Simulation summary

1. BaB2HfO6 in R-3, #148: MACE-MPA-0+D3(BJ) (machine-learned potential) volume 13 Å³/atom; vs experimental value: BaB2HfO6 (R3c): volume = 13.00 Å³/atom (295 K, diffraction)
2. YRh3B2 in P6/mmm, #191: SevenNet-0 (machine-learned potential) volume 13 Å³/atom
3. C6N6O3 in P2_1/c, #14: rVV10 volume 13 Å³/atom; vs experimental value: volume = 13.90 Å³/atom (293 K, diffraction)
4. Gd2CN2O2 in P-3m1, #164: DFT-PBEsol volume 14 Å³/atom
5. ScI3 in Cmcm: rVV10 volume 37 Å³/atom
6. Li2Al2SeTe3 in C2: DFT-PBEsol volume 28 Å³/atom
7. LaWO4 in I41/a: DFT-r2SCAN volume 14 Å³/atom
8. In4Al2NAs5 in P3m1, #156, P = 4.5 GPa: DFT-r2SCAN volume 23 Å³/atom
9. Ti2SnN in P6_3/mmc, #194, (0001)-plane biaxial strain: -2%: DFT-PBEsol volume 14 Å³/atom
10. RhGa2 in Fm-3m, #225: DFT-r2SCAN volume 17 Å³/atom
11. Ag2SnSe3 in Cmc2_1, #36, (001)-plane biaxial strain: -1.5%: DFT-PBEsol volume 27 Å³/atom
12. murdochite-type Mg6MnO8, under uniaxial strain of -0.5% in the [001] direction: DFT-PBEsol volume 10 Å³/atom
13. RbKNaAgF6 in F-43m, #216: SOGGA volume 16 Å³/atom
14. Hf8NiCo3 in P4/mmm: PET-OMat-S (machine-learned potential) volume 18 Å³/atom
15. ordered Mo0.5W0.5Pt2 in C2/m, #12, (100)-plane biaxial strain: +1.6%: DFT-PBEsol volume 15 Å³/atom
16. ScPt6Ag in P4/mmm, #123, (001)-plane biaxial strain: +0.8%: DFT-PBEsol volume 15 Å³/atom
17. Pt2Cu2Ga in R-3m, #166: r2SCAN+rVV10 volume 14 Å³/atom
18. Mg2TiHg in P4/mmm, #123: DFT-PBEsol volume 19 Å³/atom
19. RhCu4Al5 in C2/m, #12, (010)-plane biaxial strain: +4.5%: PET-OMAD-S (machine-learned potential) volume 15 Å³/atom
20. Ag4Sn in C2/m, #12, (100)-plane biaxial strain: +2.4%: DFT-PBEsol volume 18 Å³/atom
21. A-type Gd2O3, (11-20)-plane biaxial strain: +1.6%: PET-OMat-S (machine-learned potential) volume 15 Å³/atom; vs experimental value: unstrained Gd2O3 (Ia-3): volume = 15.70 Å³/atom (diffraction)
22. Zr3NbAl2C2 in P3m1, #156: DFT-r2SCAN volume 17 Å³/atom
23. Ti2NbCo4Ge4 in Immm, #71: DFT-r2SCAN volume 14 Å³/atom
24. CdAl2Te4 in P-42m, #111: SCAN0 volume 32 Å³/atom